Calculated properties

Calculations on La2In3Ge (lanthanum indium germanide) (Pmm2, #25) with r2SCAN yield an atomic volume of 27.9 A^3/atom.
Calculations on Cs2MgH4 (cesium magnesium hydride) (I4/mmm, #139) (uniaxial strain ε = +1.6% along [100]) with r2SCAN yield an atomic volume of 19.7 A^3/atom. In the lab, unstrained Cs2MgH4 (Pnma) shows a volume of 23.59 Å³/atom (diffraction).
With r2SCAN, we obtain for AuGeSb (P213, #198) an atomic volume of 22.2 A^3/atom.
Calculations on Sc2InN3 (scandium indium nitride) (C2/m, #12) with PBEsol yield an atomic volume of 11.6 A^3/atom.
Calculations on ZnAg2SiS3Se (Cm, #8) with MACE-MPA-0 (machine-learned potential) yield an atomic volume of 22.3 A^3/atom.
With r²SCAN+D3(BJ)-ATM, we obtain for ordered Hf0.5Zr0.5S1.25Te0.75 (Pm, #6) an atomic volume of 26.4 A^3/atom.
With GAM, we obtain for Li2LaAlO4 (lithium lanthanum aluminum oxide) (I-42m, #121) an atomic volume of 11.8 A^3/atom.
Calculations on ordered In0.8Ga0.2P0.8Sb0.2 (Imm2, #44) with r²SCAN+SOC yield an atomic volume of 26.2 A^3/atom.
Calculations on ZnCd4S3Te2 (P1) with r2SCAN yield an atomic volume of 27.5 A^3/atom.
With GFN1-xTB (tight binding), we obtain for Sn4SiGe3 (Pmm2) an atomic volume of 28.3 A^3/atom.
With r2SCAN, we obtain for ordered Na0.5Li0.5SnF3 (R3, #146) (remark: doubtful) an atomic volume of 15.5 A^3/atom.
Calculations on Be2Zn3CdSeS3Te2 (P1) with PBEsol yield an atomic volume of 21.3 A^3/atom.